Calculated properties

r-BN [R3m, #160], 3 GPa / r²SCAN+rVV10 / unit-cell parameter a: 2.496 Å / cell length c: 9.171 Å / ρ: 2.499 g/cm^3 / nearest-neighbor distance averaged over all atoms: 1.441 Å / shortest center-to-vertex distance in the N coordination polyhedron: 1.441 Å / maximum distance from N to its first-shell neighbors: 1.441 Å [experiment: BN (rhombohedral, R3m) at ambient pressure: a = 2.507, c = 10 Å, density 2.25 g/cm³]
orthorhombic Mg2Cd2SeTe3 [Amm2, #38] / r2SCAN / unit-cell parameter a: 4.525 Å / b: 9.062 Å / cell length c: 12.74 Å / ρ: 4.673 g/cm^3 / nearest-neighbor distance averaged over all atoms: 2.715 Å
monoclinic ordered ZrS1.25Se0.75 [Pm, #6] / rVV10 / unit-cell parameter a: 6.485 Å / b: 3.748 Å / cell length c: 12.00 Å / ρ: 4.339 g/cm^3 / nearest-neighbor distance averaged over all atoms: 2.613 Å / cell angle beta (conventional cell): 90.35 °
tetragonal CdZnSnSe4 (cadmium zinc tin selenide) [I-4, #82], biaxially strained by -1% in the (001) plane / r2SCAN / unit-cell parameter a: 5.783 Å / cell length c: 11.40 Å / ρ: 5.335 g/cm^3 / nearest-neighbor distance averaged over all atoms: 2.507 Å / shortest center-to-vertex distance in the Zn coordination polyhedron: 2.469 Å / maximum distance from Zn to its first-shell neighbors: 2.469 Å
orthorhombic Fr2CuAgTiS4 [C222, #21], ε_[010] = +1%, uniaxial / r2SCAN / unit-cell parameter a: 6.071 Å / b: 14.38 Å / cell length c: 5.702 Å / ρ: 5.295 g/cm^3 / nearest-neighbor distance averaged over all atoms: 2.622 Å / shortest center-to-vertex distance in the S coordination polyhedron: 2.287 Å
SO2 [Aea2] / HSE06+D3 / unit-cell parameter a: 6.099 Å / ρ: 1.867 g/cm^3 / nearest-neighbor distance averaged over all atoms: 1.423 Å / shortest center-to-vertex distance in the S coordination polyhedron: 1.423 Å / maximum distance from S to its first-shell neighbors: 1.423 Å [experiment: a = 6.07, b = 5.94, c = 6.14 Å (143 K, diffraction, on the paper's own axes); SO2 (phase not stated): density 1.928 g/cm³ (82 K)]
Li4CuNCl2 [Immm] / HSE06 / unit-cell parameter a: 3.648 Å / b: 5.909 Å / cell length c: 11.60 Å / ρ: 2.340 g/cm^3 / nearest-neighbor distance averaged over all atoms: 2.078 Å
tetragonal Cu4Si (copper silicide) [I4/m, #87], ε_[001] = +1.5%, uniaxial / r2SCAN / unit-cell parameter a: 5.586 Å / cell length c: 3.722 Å / ρ: 8.070 g/cm^3 / nearest-neighbor distance averaged over all atoms: 2.451 Å / shortest center-to-vertex distance in the Cu coordination polyhedron: 2.451 Å / maximum distance from Cu to its first-shell neighbors: 2.582 Å [experiment: unstrained Cu4Si (phase not stated): density 7.53 g/cm³]
monoclinic Cu2In2SO3 [Cm, #8] / r2SCAN / unit-cell parameter a: 11.69 Å / b: 3.445 Å / cell length c: 5.836 Å / ρ: 6.175 g/cm^3 / nearest-neighbor distance averaged over all atoms: 1.982 Å / cell angle beta (conventional cell): 90.80 °
tetragonal LuNi2B2C [I4/mmm, #139], ε_[001] = +0.5%, uniaxial / r2SCAN / unit-cell parameter a: 3.432 Å / cell length c: 10.62 Å / ρ: 8.652 g/cm^3 / nearest-neighbor distance averaged over all atoms: 1.841 Å / shortest center-to-vertex distance in the Lu coordination polyhedron: 2.427 Å / maximum distance from Lu to its first-shell neighbors: 2.427 Å [experiment: unstrained LuNi2B2C (I4/mmm): a = 3.463 Å (298 K)]
orthorhombic HgSnSe (mercury tin selenide) [Cmme, #67], 1.5 GPa / r2SCAN / unit-cell parameter a: 5.898 Å / b: 5.993 Å / cell length c: 8.930 Å / ρ: 8.382 g/cm^3 / nearest-neighbor distance averaged over all atoms: 2.821 Å / shortest center-to-vertex distance in the Hg coordination polyhedron: 2.949 Å
1T-NbSe2 / rVV10 / unit-cell parameter a: 3.525 Å / cell length c: 6.326 Å / ρ: 6.120 g/cm^3 / nearest-neighbor distance averaged over all atoms: 2.641 Å / shortest center-to-vertex distance in the Nb coordination polyhedron: 2.641 Å / maximum distance from Nb to its first-shell neighbors: 2.641 Å [experiment: a = 3.53, c = 6.29 Å (1T); NbSe2 (2H, P63/mmc): density 6.3 g/cm³]
tetragonal Sc-Mn-Rh compound ScMnRh2 [P4/mmm, #123] / r2SCAN / unit-cell parameter a: 4.386 Å / cell length c: 3.155 Å / ρ: 8.365 g/cm^3 / nearest-neighbor distance averaged over all atoms: 2.701 Å / mean interatomic distance between rhodium and its 8 nearest neighbouring atoms: 2.701 Å
tetragonal HgPbTe2 (mercury lead telluride) [P-4m2, #115] / r2SCAN / unit-cell parameter a: 4.805 Å / cell length c: 7.203 Å / ρ: 6.620 g/cm^3 / nearest-neighbor distance averaged over all atoms: 2.939 Å / mean interatomic distance between tellurium and its 4 nearest neighbouring atoms: 3.008 Å
ScAsO3 [R3m] / r2SCAN / unit-cell parameter a: 5.748 Å / cell length c: 7.619 Å / ρ: 3.836 g/cm^3 / nearest-neighbor distance averaged over all atoms: 1.850 Å / mean interatomic distance between arsenic and its 3 nearest neighbouring atoms: 1.806 Å
monoclinic Lu-Hf-Pd compound Lu3HfPd4 [Cm, #8] / r2SCAN / unit-cell parameter a: 7.051 Å / b: 9.005 Å / cell length c: 5.373 Å / ρ: 11.64 g/cm^3 / nearest-neighbor distance averaged over all atoms: 2.771 Å / cell angle beta (conventional cell): 109.2 °
orthorhombic Mo6B3C [Amm2, #38] / r2SCAN / unit-cell parameter a: 3.132 Å / b: 8.428 Å / cell length c: 8.505 Å / ρ: 9.173 g/cm^3 / nearest-neighbor distance averaged over all atoms: 2.186 Å
CsKCd2P2 [P-3m1] / r2SCAN / unit-cell parameter a: 4.417 Å / cell length c: 10.74 Å / ρ: 4.198 g/cm^3 / nearest-neighbor distance averaged over all atoms: 2.932 Å
monoclinic VTaGe4 (vanadium tantalum germanide) [C2/m, #12], 20 GPa / r2SCAN / unit-cell parameter a: 8.688 Å / b: 3.201 Å / cell length c: 6.412 Å / ρ: 10.46 g/cm^3 / nearest-neighbor distance averaged over all atoms: 2.596 Å / shortest center-to-vertex distance in the Ge coordination polyhedron: 2.583 Å
tetragonal FrGaO2 (francium gallium oxide) [I-42d, #122] / r2SCAN / unit-cell parameter a: 5.968 Å / cell length c: 8.319 Å / ρ: 7.279 g/cm^3 / nearest-neighbor distance averaged over all atoms: 2.191 Å / shortest center-to-vertex distance in the Ga coordination polyhedron: 1.849 Å / maximum distance from Ga to its first-shell neighbors: 1.849 Å
hexagonal Zr2N2Te [P63/mmc, #194], biaxially strained by -2% in the (0001) plane / r2SCAN / unit-cell parameter a: 3.631 Å / cell length c: 14.29 Å / ρ: 6.879 g/cm^3 / nearest-neighbor distance averaged over all atoms: 2.327 Å / shortest center-to-vertex distance in the N coordination polyhedron: 2.137 Å / maximum distance from N to its first-shell neighbors: 2.194 Å
cubic Ba2GaNbO6 (barium gallium niobium oxide) [Fm-3m, #225] / r2SCAN / unit-cell parameter a: 8.064 Å / ρ: 6.755 g/cm^3 / nearest-neighbor distance averaged over all atoms: 2.175 Å
trigonal Cs2Y2S3Te [P3m1, #156], biaxially strained by -4.5% in the (0001) plane / r2SCAN / unit-cell parameter a: 3.997 Å / cell length c: 17.00 Å / ρ: 4.713 g/cm^3 / nearest-neighbor distance averaged over all atoms: 2.956 Å / shortest center-to-vertex distance in the Y coordination polyhedron: 2.738 Å / maximum distance from Y to its first-shell neighbors: 3.012 Å
tetragonal Cs2MoOBr5 [I4mm, #107] / HSE06 / unit-cell parameter a: 7.729 Å / cell length c: 10.90 Å / ρ: 3.965 g/cm^3 / nearest-neighbor distance averaged over all atoms: 2.667 Å / shortest center-to-vertex distance in the Cs coordination polyhedron: 3.859 Å / maximum distance from Cs to its first-shell neighbors: 3.958 Å